DFT results

The (10-10) facet of wurtzite GaP [P6_3mc, no. 186] (t_film = 10.0 Å) was studied in HSE06@PBE, where its computed band gap equals 2.13 eV. Experiment gives GaP (P63mc) a band gap of 2.19 eV (nanostructure, film, 10 K, photoluminescence excitation).
Li4Mg4AsP3 [P-43m, no. 215] was studied in GGA-PBEsol (remark: doubtful), where its mean electronic relative permittivity equals 7.226 and its long-wavelength refractive index (mean over directions) equals 2.688.
ScInN2 [C2/m, no. 12] was studied in HSE, where its computed band gap equals 2.32 eV.
Within HSE06@PBE, the (100) facet of CsRbO2 [Imm2, no. 44] (t_film = 10.5 Å) is found to have a computed band gap of 2.40 eV.
Within GGA-PBE, a substitutional zirconium impurity at the titanium site (site 1 of 2) in HfTi2NbN4 [P3m1, no. 156] (1-in-8 replacement) is found to have a density of states within about 0.4 eV of the Fermi level of 0.396 states/eV per atom.
A substitutional bismuth impurity at the antimony site (site 3 of 3) in SbTe [P-3m1, no. 164] (16.7% Bi doping) was studied in PBE+D3(BJ) (remark: doubtful), where its lattice constant c equals 23.41 Å.
The (11-20) facet of MgSnN2 [R3m, no. 160] (t_film = 6.8 Å) was studied in DFT-LDA, where its electron affinity equals 4.95 eV.
Within GGA-PBE, a substitutional boron impurity at the aluminum site in Al2Cu [P-3m1, no. 164] (1-in-18 replacement) is found to have a substitution energy of 2.20 eV.
Within r²SCAN, the neutral oxygen vacancy (next to 1 Cu and 3 Sc) in ScCu2AlO4 [P-3m1, no. 164] (32-atom cell, μi = μi(pure element)) is found to have a formation energy of 5.95 eV.
The (001) facet of B1 InN (t_film = 14.0 Å) was studied in GGA-PBEsol (remark: doubtful), where its work function equals 4.33 eV.
Na6CuAgO4 [R-3, no. 148] was studied in mBJ, where its computed band gap equals 2.91 eV.
Within DFT-LDA, the (11-20) facet of SiC [R-3m, no. 166] (t_film = 7.7 Å) is found to have a work function of 5.07 eV. Experimentally, SiC (hexagonal, P63mc) has a work function of 4.4 eV (300 K).
Within r²SCAN, Zn2CdHg3S3Te3 [Cm, no. 8] is found to have a mean distance from Cd to its 4 nearest neighbours of 2.723 Å and a mean distance from Zn to its 4 nearest neighbours of 2.545 Å.
diamond-cubic Ge [Fd-3m, no. 227] was studied in MACE-MPA-0 (machine-learned potential), where its volume equals 23.4 Å³ per atom. In the lab, it shows a volume of 22.63 Å³/atom (diffraction).
The (100) facet of CsCNO [Pnma, no. 62] (t_film = 3.9 Å) was studied in GGA-PBE, where its computed band gap equals 5.25 eV.
Within GGA-PBE, the (100) surface of Lu2Si3N4O3 [P-421m] (3.8 Å film) is found to have a computed band gap of 2.41 eV.
Within GGA-PBEsol, the (100) surface of MoSiO4 [Cmmm] (6.3 Å film) is found to have a surface energy of 1.01 J/m².
The (10-10) facet of W2Mo [P-3m1, no. 164] (t_film = 15.4 Å) was studied in PW91 (remark: doubtful: it includes the strain energy of another functional's geometry), where its surface energy equals 3.24 J/m².
Within PET-MAD-S 1.6 (machine-learned potential), PbSiGe18 [Pm, no. 6] is found to have a shear modulus (Hill average) of 34.05 GPa, a Young's modulus (Hill average) of 85.57 GPa, a highest zone-centre vibration of the computed cell of 380.9 cm⁻¹, an energy of mixing from SiGe9 and PbGe9 in the R3m structure of -0.076 meV/atom, a Poisson's ratio (Hill average) of 0.257 and a longitudinal speed of sound in a polycrystal of 4.386 km/s.
Within GGA-PBEsol, the (110) facet of Fe2CoNi [P4/mmm, no. 123] (t_film = 4.1 Å) is found to have a surface energy of 2.25 J/m².
Within GGA-PBE, Si2C [C222_1, no. 20] is found to have a density of states within about 0.4 eV of the Fermi level of 0.064 states/eV per atom and an energy of mixing from Si and C in the P43212 structure of -44.18 meV/atom.
Within r²SCAN, a substitutional hafnium impurity at the titanium site (site 1 of 2) in Ti3W3C5 [Cm, no. 8] (1-in-9 replacement) (remark: doubtful: it includes the strain energy of another functional's geometry) is found to have a substitution energy of 0.28 eV.
Cd2Zn2Se3Te [Cm] was studied in PET-OMAD-S (machine-learned potential), where its volume equals 26.5 Å³ per atom.
Within SevenNet-0 (machine-learned potential), the (110) facet of TiNbGe4 [F222, no. 22] (t_film = 6.6 Å) is found to have a surface energy of 1.01 J/m².
A neutral N vacancy (next to 3 Ga and 1 In) in InGaN2 [P3m1] (36-atom cell, from the pure elements) was studied in DFT-LDA, where its formation energy equals 3.09 eV.
Within DFT-LDA, PtNiSi2 [Pmc2_1, no. 26] (remark: doubtful: it includes the strain energy of another functional's geometry) is found to have a formation energy of -0.66 eV per atom.
The (11-20) facet of CdGeO3 [R-3c, no. 167] (t_film = 5.3 Å) was studied in rev-vdW-DF2 (remark: doubtful: it includes the strain energy of another functional's geometry), where its surface energy equals 0.80 J/m².
Within MS2, the (111) facet of Au [Fm-3m, no. 225] (t_film = 4.7 Å) is found to have a surface energy of 1.02 J/m². Experiment gives Au (Fm-3m) a mean surface energy of 1.4 J/m² (solid-vapor).
Within PET-OMat-S (machine-learned potential), the (100) facet of YNiSi3 [Cmmm, no. 65] (t_film = 5.8 Å) is found to have a surface energy of 1.50 J/m².
A neutral oxygen interstitial in Pb2TiHfO6 [Pmm2, no. 25] (30-atom cell, μi = μi(pure element)) was studied in MACE-MPA-0 (machine-learned potential), where its formation energy equals 0.98 eV.
The neutral silicon vacancy (site 1 of 3) in Ba2SrSi6 [P-1, no. 2] (36-atom supercell) was studied in r²SCAN, where its density of states within about 0.4 eV of the Fermi level equals 0.295 states/eV per atom.
Within r²SCAN, the (110) facet of cubic SrF2 (t_film = 6.1 Å) is found to have a computed band gap of 6.06 eV.